First-principles data

crystal; symmetry; functional; density ρ [g/cc]; mean nearest-neighbour distance [Å]; a [Å]; Y-site bond length averaged over the 8 nearest neighbours [Å]; measured
B2 ZnY; Pm3̄m, cubic; DFT (PBEsol); 5.866; 3.050; 3.522; 3.050; a = 3.577 Å